DFT results

| formula | space group | system | method | computed band gap [eV] | measured |
|---|---|---|---|---|---|
| ZnZrN$_{2}$ | No. 122 | - | HSE06 hybrid DFT | 3.03 | - |
| RbBa$_{2}$TaO$_{5}$ | No. 71 | +0.8% (010) biaxial strain | HSE06 hybrid DFT | 4.71 | - |
| Li$_{4}$BaP$_{2}$ | No. 166 | - | evGW@r²SCAN | 1.73 | - |
| MgCdZn$_{2}$S$_{4}$ | No. 160 | uniaxial [11$\bar{2}$0] strain of -2.4% | GGA-PBEsol | 1.52 | - |
| NaBiSTe | No. 160 | - | DD-RSH-CAM | 2.03 | - |
| Hf$_{2}$ZrC | No. 12 | - | HISS | 0.00 | - |
| Na2ScSbTe4 | P2/m | - | r2SCAN meta-GGA | 1.23 | - |
| W3Ge5As | C2 | on the lattice of Ta3Ge5As | DFT-LDA | 0.00 | - |
| V$_{3}$Cr$_{5}$ | No. 123 | - | HSE06 hybrid DFT | 0.00 | - |
| AgGa$_{2}$AsSe$_{2}$ | No. 119 | - | HSE06 hybrid DFT | 0.91 | - |
| GaAlN$_{2}$ | No. 122 | +2.4% (100) biaxial strain | HSE06 hybrid DFT | 3.96 | - |
| I$_{4}$BrCl | No. 5 | - | DSH+SOC | 1.92 | - |
| KBaP | No. 216 | - | HSE06 hybrid DFT | 1.79 | - |
| Cs$_{2}$Ga$_{2}$BrCl$_{5}$ | No. 1 | -1% (001) biaxial strain | HSE06 hybrid DFT | 4.80 | - |
| BaPbWO$_{6}$ | No. 149 | - | DD-RSH-CAM | 3.68 | - |
| SrCaZnAs2 | Cmc21 | +1.6% biaxial strain in the (100) plane, other dimensions held | rev-vdW-DF2 | 0.54 | - |
| WPdNi$_{2}$ | No. 119 | - | GGA-PBEsol | 0.00 | - |
| In3Al2AsSb4 | R3m | - | HISS | 0.66 | - |
| AuCu | Pmma | - | r2SCAN meta-GGA | 0.00 | - |
| Al$_{3}$NAs$_{2}$ | No. 119 | uniaxial [110] strain of -1.5% | HSE06 hybrid DFT | 0.86 | - |
| magnesium hafnate | No. 148 | - | N12-SX | 6.90 | - |
| Ti$_{6}$PtAs$_{2}$ | No. 189 | - | HSE06 hybrid DFT | 0.00 | - |
| Sr4SiGeO8 | F222 | - | HISS | 6.31 | - |
| RbLiMgCl4 | I4mm | - | DD-r²SCANH | 7.61 | - |
| TaNb2Cr2Mo | Cmmm | - | HSE06 hybrid DFT | 0.00 | - |
| Li$_{2}$ZnSiS$_{4}$ | No. 31 | - | HISS | 4.68 | Li2ZnSiS4 (orthorhombic): band gap = 3.9 eV |
| lithium aluminum selenide | No. 122 | lattice fixed to that of LiAlS$_{2}$ | AM05 | 2.54 | unstrained LiAlSe2 (Pna21): band gap = 3.6 eV (powder, optical band gap) |
| rock-salt TiC | Fm-3m | +0.5% uniaxial strain along [110] | DFT-LDA | 0.00 | - |
| Hf2SnSSe5 | P3m1 | - | HISS | 1.37 | - |
| PbB$_{2}$Se$_{4}$ | No. 97 | - | HSE06 hybrid DFT | 2.50 | - |
| Li3Tl | Fm-3m | +1% biaxial strain in the (111) plane, other dimensions held | HISS | 0.00 | - |
| BaSr3Mg2P4 | Cm | - | HSE06 hybrid DFT | 1.90 | - |